DFT results

We ran r2SCAN on Cu2InAlSeS3 (P1) (remark: without LO-TO splitting) and found that its maximum zone-center phonon frequency (no LO-TO splitting) is 422 cm-1. When LaMn3Ga4O12 (Im-3) is calculated with r²SCAN+U (remark: without LO-TO splitting), the maximum zone-center phonon frequency (no LO-TO splitting) is 644 cm-1. We ran r²SCAN+rVV10 on HgCd3Te4 (I-42m) (remark: without LO-TO splitting) and found that its maximum zone-center phonon frequency (no LO-TO splitting) is 155 cm-1. We ran r²SCAN+U on Nd3FeO6 (Cmc21) (remark: without LO-TO splitting) and found that its maximum zone-center phonon frequency (no LO-TO splitting) is 647 cm-1. We ran r2SCAN on SrAgMgF6 (P42nm) (remark: has imaginary modes; without LO-TO splitting) and found that its maximum zone-center phonon frequency (no LO-TO splitting) is 511 cm-1. We ran r2SCAN on PbZrO3 (Pnma) (remark: has imaginary modes; without LO-TO splitting) and found that its maximum zone-center phonon frequency (no LO-TO splitting) is 771 cm-1. When CsLi(NH2)2 (P6222) is calculated with r2SCAN (remark: without LO-TO splitting), the maximum zone-center phonon frequency (no LO-TO splitting) is 3495 cm-1. We ran r2SCAN on Cs2CdCr4O14·2H2O (P-1) (remark: without LO-TO splitting) and found that its maximum zone-center phonon frequency (no LO-TO splitting) is 3437 cm-1. We ran r2SCAN on AgPdAs2O7 (C2) (remark: has imaginary modes; without LO-TO splitting) and found that its maximum zone-center phonon frequency (no LO-TO splitting) is 838 cm-1. When Na5Pr4Ge4O16F (I-4) is calculated with r2SCAN (remark: without LO-TO splitting), the maximum zone-center phonon frequency (no LO-TO splitting) is 806 cm-1. When keatite (SiO2) (P43212) is calculated with r2SCAN (remark: without LO-TO splitting), the maximum zone-center phonon frequency (no LO-TO splitting) is 1244 cm-1. When SiO2 (rutile (stishovite), P42/mnm) is measured, the highest zone-centre phonon is 967 cm⁻¹ (Raman scattering). We ran r2SCAN on Nb2P4O15 (P21) (remark: without LO-TO splitting) and found that its maximum zone-center phonon frequency (no LO-TO splitting) is 1298 cm-1. When Sn2MoF8 (P-1) is calculated with r²SCAN+U+rVV10 (remark: without LO-TO splitting), the maximum zone-center phonon frequency (no LO-TO splitting) is 611 cm-1. When perovskite KCoF3 is calculated with r²SCAN+U (remark: without LO-TO splitting), the maximum zone-center phonon frequency (no LO-TO splitting) is 443 cm-1. Experimentally, it has a highest zone-centre phonon of 423 cm⁻¹ (at room temperature, by infrared reflectivity, on a single crystal). We ran r²SCAN+rVV10 on AgPSe3F6 (C2/m) (remark: without LO-TO splitting) and found that its maximum zone-center phonon frequency (no LO-TO splitting) is 830 cm-1. When Mg4MnTe5 (I-4) is calculated with r²SCAN+rVV10 (remark: without LO-TO splitting), the maximum zone-center phonon frequency (no LO-TO splitting) is 265 cm-1.